When double perovskite strontium magnesium molybdate in P2₁/c, #14 (at T = 300 K) is calculated with r2SCAN, the frequency below which heat is carried in 100 nm grains (50%) is 105 cm-1 and the frequency below which heat is carried in 100 nm grains (90%) is 370 cm-1.
We ran r2SCAN on Ba₂CaPd₃O₆ in Fmmm, #69 and found that its nearest neighbours (Pd–O) is 2.03 Å, its nearest neighbours (Ca–O) is 2.37 Å and its nearest neighbours (Ba–O) is 2.76 Å.
We ran r²SCAN+rVV10 on tellurium trioxide (TeO₃) in C2/m, #12 (at T = 600 K) and found that its median speed (heat carriers along the best direction) is 3.7 km/s and its median lifetime (heat carriers along the best direction) is 15 ps.
We ran r2SCAN on SrGa₂Si₂O₈ in C2/c, #15 and found that its rms displacement along one axis at 298 K (Sr) is 0.116 Å, its rms displacement along one axis at 298 K (Ga) is 0.084 Å, its rms displacement along one axis at 298 K (Si) is 0.083 Å and its rms displacement along one axis at 298 K (O) is 0.114 Å.
When ZnNiFe4O8 in R3m (at 300 K) is calculated with r²SCAN+U, the frequency below which heat is carried in 100 nm grains (50%) is 95 cm-1 and the frequency below which heat is carried in 100 nm grains (90%) is 284 cm-1.
When Ga₃AlN₄ in P-43m, #215 is calculated with r2SCAN, the largest shear thickness coupling k2 is 1.1 %, the largest clamped film e31f is 0.40 C/m² and the largest harvesting figure is 1.9 GPa.
We ran r²SCAN+rVV10 on BiMnSe₃ in P2₁/m, #11 (at T = 300 K) and found that its median speed (heat carriers along the worst direction) is 0.85 km/s and its median lifetime (heat carriers along the worst direction) is 6.5 ps.
We ran r2SCAN on aluminium vanadate (AlVO₄) in C2/m, #12 (at T = 300 K) and found that its lattice thermal conductivity is 15 W/(m K), its isotopically pure lattice thermal conductivity is 15 W/(m K), its lattice thermal conductivity in 100 nm grains is 8.7 W/(m K), its lattice thermal diffusivity is 5.6 mm²/s, its isochoric heat capacity is 2.66 MJ/(m³ K) and its heat capacity weighted anharmonic linewidth percent of frequency is 1.5.
When Ni2Sc2O7 in Fd-3m is calculated with r²SCAN+U, the mean linear thermal expansion at 300 K is 7.5 ppm/K, the mean linear thermal expansion from 300 to 1000 K is 9.3 ppm/K, the fully quasi harmonic thermal expansion at 300 K is 7.8 ppm/K, the mean Gruneisen parameter at 300 K is 1.67, the thermal pressure at 300 K is 5.1 MPa/K and the zero point swelling is 0.87 % of volume.
We ran r²SCAN+U on Mg₂Mn₃O₈ in R-3m, #166 (remark: without LO-TO splitting) and found that its top optical phonon is 696 cm⁻¹.
When γ-trititanium pentoxide in C2/c, #15 is calculated with r²SCAN+U, the bulk modulus is 190 GPa.
We ran r²SCAN+rVV10 and r²SCAN on platinum(IV) sulfide (PtS₂) in R-3m, #166 and found that its hole Frohlich coupling is 0.112, its hole polaron binding is 4.5 meV, its hole polaron mass is 1.1 m_e and its mean longitudinal polar phonon is 40 meV.
When positive charge carriers (holes) in TbIrSi₃ in I4mm, #107 is calculated with HSE06, the Seebeck coefficient at 600 K (doping 1e+18 per cm³) is 5 μV/K, the Seebeck coefficient at 600 K (doping 1e+19 per cm³) is 5 μV/K, the Seebeck coefficient at 600 K (doping 1e+20 per cm³) is 5 μV/K and the Seebeck coefficient at 600 K (doping 1e+21 per cm³) is 4 μV/K.
We ran r2SCAN on Li2PtO3 in C2/m and found that its theoretical band gap is 2.41 eV. In experiments on Li2PtO3 (C2/m), the band gap is 2.3 eV (UV-visible reflectance).
When HgCd₃S₄ in Pmn2₁, #31 is calculated with r²SCAN+rVV10 and r²SCAN, the elastic constant (C11) is 83.8 GPa, the elastic constant (C12) is 55.3 GPa, the elastic constant (C13) is 48.1 GPa, the elastic constant (C22) is 83.7 GPa, the elastic constant (C23) is 48.1 GPa and the elastic constant (C33) is 94.4 GPa.
We ran r²SCAN + spin-orbit coupling on RbMo₃Se₃ in P6₃/m, #176 (remark: The undoped crystal's own electrons and holes change the coefficient by 10 μV/K or more up to 10²⁰ per cm³ at 300 K, up to 10²⁰ at 600 K and up to 10²⁰ at 900 K, and the second set's often at heavier doping and lower temperature too. Those values, of which some even have their sign reversed, hang on the gap, and on giving electrons and holes the same relaxation time. r2SCAN can close a real gap. HSE06 gives these bands no gap) and found that its undoped carriers of each sign (300 K) is 3.8e+19 per cm³, its undoped carriers of each sign (600 K) is 6.4e+19 per cm³ and its undoped carriers of each sign (900 K) is 1.1e+20 per cm³.